First-principles data

Task: estimate the DFT-PBE result for Fe (space group Fm-3m) (remark: doubtful).
Answer: C44 240.7 GPa, VRH Poisson's ratio 0.246, aggregate compressional wave velocity V_P 7.586 km s⁻¹, transverse acoustic velocity v_T in polycrystalline form 4.400 km s⁻¹ and Debye temperature (elastic) 667.2 K
When Fe (Im-3m) is measured, the longitudinal speed of sound is 5900 m/s (typical value) and the Debye temperature is 470 K (compiled low-temperature limit). When Fe (phase not stated) is measured, the transverse speed of sound is 3.24 km/s (polycrystal, 293 K, isotropic, unbounded solid). When Fe (α, Im-3m) is measured, the Poisson's ratio is 0.29 (298 K).

Task: estimate the SevenNet-0 (machine-learned potential) result for ScBi2RuO6 (space group R3).
Answer: C44 43.06 GPa, VRH Poisson's ratio 0.323, aggregate compressional wave velocity V_P 4.069 km s⁻¹, transverse acoustic velocity v_T in polycrystalline form 2.080 km s⁻¹ and Debye temperature (elastic) 292.2 K

Q: What does PET-OMat-S (machine-learned potential) give for Ag3Co3Sn2 (space group R-3m)?
A: The C44 is 16.61 GPa.

Task: estimate the PET-MAD-S 1.6+D3(BJ) (machine-learned potential) result for CuGaSTe (space group R3m).
Answer: C44 20.46 GPa

Task: estimate the DFT (LDA) result for In3PAs2 (space group I-4m2) (remark: doubtful).
Answer: C44 36.35 GPa, VRH Poisson's ratio 0.313, hardness (Vickers, empirical estimate) 4.146 GPa, aggregate compressional wave velocity V_P 4.274 km s⁻¹, transverse acoustic velocity v_T in polycrystalline form 2.231 km s⁻¹ and Debye temperature (elastic) 249.7 K

Task: estimate the PET-OMat-S (machine-learned potential) result for Ba2RuTaO6 (space group P4/mmm).
Answer: C44 80.89 GPa, VRH Poisson's ratio 0.266, aggregate compressional wave velocity V_P 5.910 km s⁻¹, transverse acoustic velocity v_T in polycrystalline form 3.337 km s⁻¹ and Debye temperature (elastic) 461.1 K

Task: estimate the PBE+D3 result for Ga3As2Sb (space group I-4m2).
Answer: C44 44.79 GPa, VRH Poisson's ratio 0.243, hardness (Vickers, empirical estimate) 5.403 GPa, aggregate compressional wave velocity V_P 4.510 km s⁻¹, transverse acoustic velocity v_T in polycrystalline form 2.626 km s⁻¹ and Debye temperature (elastic) 294.1 K

Q: What does MACE-MPA-0 (machine-learned potential) give for Ti7Ag3Al4 (space group P4mm)?
A: The C44 is 91.65 GPa.

Task: estimate the rSCAN result for Rh (space group Fm-3m).
Answer: C44 197.5 GPa, VRH Poisson's ratio 0.258, aggregate compressional wave velocity V_P 6.340 km s⁻¹, transverse acoustic velocity v_T in polycrystalline form 3.620 km s⁻¹ and Debye temperature (elastic) 500.0 K
Measurements on Rh (Fm-3m) find a C44 of 184 GPa (fcc, 300 K), a Poisson's ratio of 0.26 (polycrystal, 295 K), a longitudinal speed of sound of 6190 m/s (fcc, 293 K), a transverse speed of sound of 3.64 km/s (polycrystal) and a Debye temperature of 480 K (0 K).

Task: estimate the PET-OMat-S (machine-learned potential) result for RuTl3 (space group P4_2/mnm).
Answer: C44 41.56 GPa, VRH Poisson's ratio 0.290, aggregate compressional wave velocity V_P 3.049 km s⁻¹, transverse acoustic velocity v_T in polycrystalline form 1.659 km s⁻¹ and Debye temperature (elastic) 188.3 K

Task: estimate the PET-OMat-S (machine-learned potential) result for Co2Ni2Ag (space group R-3m).
Answer: C44 49.39 GPa, VRH Poisson's ratio 0.323, aggregate compressional wave velocity V_P 5.201 km s⁻¹, transverse acoustic velocity v_T in polycrystalline form 2.661 km s⁻¹ and Debye temperature (elastic) 384.3 K

Task: estimate the DFT-PBEsol result for Ga2AlP2Sb (space group P3m1) (at the lattice parameters of Ga2AlAs2Sb).
Answer: C44 33.90 GPa, VRH Poisson's ratio 0.200, aggregate compressional wave velocity V_P 4.983 km s⁻¹, transverse acoustic velocity v_T in polycrystalline form 3.051 km s⁻¹ and Debye temperature (elastic) 344.3 K

Task: estimate the SevenNet-l3i5 (machine-learned potential) result for VAl2Ge (space group P4/mmm).
Answer: C44 29.45 GPa, VRH Poisson's ratio 0.410, aggregate compressional wave velocity V_P 5.421 km s⁻¹, transverse acoustic velocity v_T in polycrystalline form 2.118 km s⁻¹ and Debye temperature (elastic) 289.9 K

Q: What does PET-MAD-S 1.6 (machine-learned potential) give for In4AlN2Sb3 (space group R3m)?
A: The C44 is 22.63 GPa.

Q: What does PET-OMat-S (machine-learned potential) give for RhPt3Al6 (space group P3m1)?
A: The C44 is 72.78 GPa.

Task: estimate the EAM (force field) result for PdPtNi2 (space group P4mm).
Answer: C44 88.88 GPa, VRH Poisson's ratio 0.362, aggregate compressional wave velocity V_P 4.427 km s⁻¹, transverse acoustic velocity v_T in polycrystalline form 2.058 km s⁻¹ and Debye temperature (elastic) 295.1 K